{"compound": "MoZn₂", "space_group": "P6₃/mmc", "method": "DFT-PBEsol", "enthalpy of formation [eV/atom]": 0.0}
{"compound": "Mn₂Al₃Ge", "space_group": "C2", "system": "spin-paired calculation", "method": "DFT-r2SCAN", "enthalpy of formation [eV/atom]": 0.0}
{"compound": "GaGe₂Si₄As", "space_group": "I-42m", "method": "DFT-r2SCAN", "atomic volume [A^3/atom]": 21}
{"compound": "zirconium nitride", "space_group": "P6₃/mmc", "method": "r2SCAN+rVV10", "theoretical density [g/cc]": 7.29, "formation energy ΔEcp relative to the most competing phases [meV per atom]": 58, "cohesion energy [eV/atom]": 7.37, "electronic density of states at the Fermi level N(EF) [per eV per atom]": 0.25, "measured": "ZrN (NaCl type, Fm-3m): density = 7.349 g/cm³ (X-ray density), cohesive energy = 7.25 eV per atom"}
{"compound": "thallium fluoride-I", "space_group": "P4/nmm", "method": "the RPA on the volume (on r2SCAN's orbitals)", "V0 (RPA) [A^3/atom]": 21.37, "measured": "volume = 21.91 Å³/atom (diffraction)"}
{"compound": "GaSiPN₄", "space_group": "I2₁2₁2₁", "method": "DFT-r2SCAN", "magnetic moment [μB/atom]": 0.0}
{"compound": "GaAl₃Te₆", "space_group": "P1", "method": "r2SCAN+rVV10 with independent particles and HSE06's gap, where absorption reaches 1 per μm", "remark": "by direct transitions alone, 0.32 eV above the indirect gap", "photon energy at which the absorption coefficient reaches 1 μm⁻¹ [eV]": 1.62}
{"compound": "YBiCl₆", "space_group": "R3", "method": "r2SCAN with the gap of HSE06, with independent particles", "Im(ñ) of the film at 193 nm": 1.06, "film RI at 193 nm": 2.26}
{"compound": "CaTiO₂", "space_group": "P-6m2", "method": "r2SCAN+U", "magnetic moment [μB/atom]": 0.0}
{"compound": "BiAl₂Se₄", "space_group": "P4/nnc", "method": "a photodiode's simulation (drift-diffusion, with HSE06's gap and AMSET on r2SCAN's bands)", "PD bandwidth [GHz]": 0.31, "bandwidth-efficiency product [GHz]": 0.31, "saturation photocurrent per unit area [A/cm²]": 27.6, "quantum efficiency under 355 nm illumination [%]": 100}
{"compound": "Lu₃YO₆", "space_group": "Ia-3", "method": "DFT-r2SCAN", "bulk modulus K [GPa]": 161}
{"compound": "potassium zirconate", "space_group": "Cmc2₁", "method": "DFT-HSE06", "ν of the strongest IR band at the HSE06 level [cm-1]": 363, "IR intensity of the strongest mode (HSE06) [km/mol per formula unit]": 1362, "summed intensity of all IR-active modes per unit volume with the HSE06 hybrid functional [km/mol per Å³]": 30.89, "relative contribution of the most intense peak to the total infrared intensity at the HSE06 level [%]": 41, "HSE06 maximum zone-center phonon frequency without the non-analytical term correction [cm-1]": 740}